First-principles data

Calculations on Al1 In1 Ta2 (space group I-4m2) with HSE06 (remark: doubtful: it includes the strain energy of another functional's geometry) yield a formation energy of 0.01 eV/atom.
Calculations on Br3 Cs1 Ga1 (space group P-1) with PBEsol yield a formation energy of -1.38 eV/atom.
Calculations on CaCu3 (space group R-3m) with LDA yield a formation energy of -0.07 eV/atom.
With HSE06, we obtain for Sr3Li2Mg2P4 (space group P-3m1) a formation energy of -1.09 eV/atom.
Calculations on Ga2 Mg1 Ti1 (space group P4/mmm) with RPA@r²SCAN yield a formation energy of -0.35 eV/atom.
With SOGGA, we obtain for aluminum orthoniobate (AlNbO<sub>4</sub>) (space group P2/c) a formation energy of -2.86 eV/atom.
With vdW-DF3-opt2, we obtain for SrAu (space group R-3m) a formation energy of -0.60 eV/atom.
With LDA, we obtain for P1 Pd5 Ti1 (space group P4/mmm) (remark: doubtful: it includes the strain energy of another functional's geometry) a formation energy of -0.63 eV/atom.
With r²SCAN, we obtain for Al1 Ga2 In1 P4 (space group I-4) a formation energy of -0.53 eV/atom.
With TPSS, we obtain for BaAlF6 (space group Fm-3m) a formation energy of -3.20 eV/atom.
With r²SCAN+D3(BJ), we obtain for Pt1 S4 Se2 Sn2 (space group C2/m) a formation energy of -0.56 eV/atom.
Calculations on orthorhombic dibarium silicate with HSE06 yield a formation energy of -3.09 eV/atom. Experiment gives Ba2SiO4 (Pnma) a formation enthalpy of -2287.8 kJ/mol (298 K).
Calculations on Nb1 Pt8 V1 (space group Cmmm) with PBEsol yield a formation energy of -0.34 eV/atom.
With HSE06, we obtain for Al5 As4 In1 P2 (space group P3m1) (remark: doubtful: it includes the strain energy of another functional's geometry) a formation energy of -0.59 eV/atom.
Calculations on Ca2 O6 Pb1 Sn1 (space group P2<sub>1</sub>/c) with r²SCAN yield a formation energy of -2.22 eV/atom.
With r²SCAN+rVV10, we obtain for Ag3 Al2 In1 Zr6 (space group Cmmm) a formation energy of -0.27 eV/atom.
With PET-MAD-S 1.6 (machine-learned potential), we obtain for Cs3 Na1 Te1 (space group Pm-3m) a formation energy of -0.63 eV/atom.
With PBEsol, we obtain for Al1 Ga3 In2 P6 (space group P1) a formation energy of -0.36 eV/atom.
With PET-OMat-S (machine-learned potential), we obtain for Ag1 Ni5 (space group P4/mmm) a formation energy of 0.12 eV/atom.
With HSE06, we obtain for Mg2Si (space group Fm-3m) a formation energy of -0.19 eV/atom. Measurements on it find a formation enthalpy of -67 kJ/mol, or -0.23 eV/atom.
With LDA, we obtain for La3In2Si (space group P-3m1) (remark: doubtful: it includes the strain energy of another functional's geometry) a formation energy of -0.51 eV/atom.
Calculations on C2 N2 S2 Zn1 (space group C2/m) with LDA (remark: doubtful: it includes the strain energy of another functional's geometry) yield a formation energy of 0.04 eV/atom.
With RPA@r²SCAN, we obtain for CoSi (space group Immm) (remark: doubtful: it includes the strain energy of another functional's geometry) a formation energy of -0.28 eV/atom. In experiments on CoSi (FeSi type, P213), the formation enthalpy is -24 kcal/mol.
With optPBE-vdW, we obtain for Cl1 H2 Lu1 (space group R-3m) a formation energy of -1.27 eV/atom.